{"formula": "YCu₂O₄(110) surface", "sg": "#88", "case": "outermost layer half a plane of Y, subsurface O", "xc": "r²SCAN", "specific surface energy [J/m²]": 1.6}
{"formula": "Ru₀.₇₅Ag₀.₂₅", "sg": "#194", "case": "random solid solution", "xc": "r²SCAN", "formation energy per atom [eV per atom]": 0.4}
{"formula": "In₀.₁₁₇Al₀.₈₈₃N", "sg": "#186", "case": "random solid solution", "xc": "HSE", "computed band-gap energy [eV]": 4.5}
{"formula": "Zr₃Ru₄Sb(10-11) surface", "sg": "#166", "case": "outermost layer half a plane of Sb, subsurface Ru", "xc": "r²SCAN", "specific surface energy [J/m²]": 1.9}
{"formula": "Sb2TeSe2", "sg": "R3m", "case": "F on Te's site", "xc": "HSE", "charge-state transition level (+/0) referenced to the VBM [eV]": 0.64, "donor ionization energy (+/0) [eV]": 0.00}
{"formula": "hafnon (hafnium silicate)", "case": "vacancy-Si pair (Va_O–Si_Hf)", "xc": "HSE", "E_bind for Si_Hf⁰ + Va_O²⁺ -> (Si_Hf–Va_O)²⁺ (energy released on pairing) [eV]": 1.31, "E_bind for Si_Hf⁰ + Va_O⁰ -> (Si_Hf–Va_O)⁰ (energy released on pairing) [eV]": 0.43, "E_bind for Si_Hf⁻ + Va_O⁰ -> (Si_Hf–Va_O)⁻ (energy released on pairing) [eV]": 0.78, "E_bind for Si_Hf²⁻ + Va_O⁰ -> (Si_Hf–Va_O)²⁻ (energy released on pairing) [eV]": 0.99}
{"formula": "BaCaO₂", "sg": "#62", "case": "vacant Ba site", "xc": "r2SCAN with HSE06 band edges", "remark": "further charges may be stable", "free-to-bound emission linewidth at room temperature (electron capture in charge state -1) [eV]": 0.55}
{"formula": "BaLa₂Cr₂TiO₉(110) surface", "sg": "#65", "case": "outermost layer BaO, subsurface CrO₂, from the bulk band edges", "xc": "HSE", "conduction band minimum below the vacuum level [eV]": 0.1}
{"formula": "LaTiSbO6", "sg": "P-31c", "case": "(0001) surface, ending in half a plane of La over 3 O, from the bulk band edges", "xc": "HSE", "conduction band minimum below the vacuum level [eV]": 1.0}
{"formula": "La₂NiRuO₆", "sg": "#14", "xc": "r²SCAN", "Ni local moment [Bohr magnetons]": 1.57, "Ru local moment [Bohr magnetons]": -1.07}
{"formula": "olivine Tm₂ZnS₄(001) surface", "case": "outermost layer Zn, subsurface half a plane of S, S and 4 Tm, from the bulk band edges", "xc": "r²SCAN", "remark": "4f levels left out", "ionization potential (IP) [eV]": 6.3}
{"formula": "Rb5LiO2Te", "sg": "P4/mmm", "case": "N on Te's site", "xc": "r2SCAN+rVV10 with HSE06 band edges", "charge-state transition level (+/0) referenced to the VBM [eV]": 0.87, "donor ionization energy (+/0) [eV]": 1.08}
{"formula": "8H-zinc sulfide", "sg": "#186", "case": "Zn-site Fe, site 2b at 1/3 2/3 0.12, in the growth that favours it most", "xc": "r2SCAN with HSE06 band edges", "defect formation energy with E_F halfway between the VBM and CBM [eV]": 0.25}
{"formula": "CuCrP2S6", "sg": "P21/c", "xc": "r2SCAN+rVV10", "volume per atom [Å³ per atom]": 20, "observed": "CuCrP2S6 (Pc): volume = 19.53 Å³/atom (diffraction)"}
{"formula": "BaCo(PO₄)₂", "sg": "#12", "case": "neutral vacant O site, site 4i at 0.32 0 0.88, O-rich", "xc": "r2SCAN+U", "total magnetic moment change ΔM [Bohr magnetons]": 0.0}
{"formula": "Rb₇Au₅O₂(101) surface", "sg": "#71", "case": "outermost layer half a plane of Rb, subsurface Au", "xc": "r²SCAN", "specific surface energy [J/m²]": 0.2}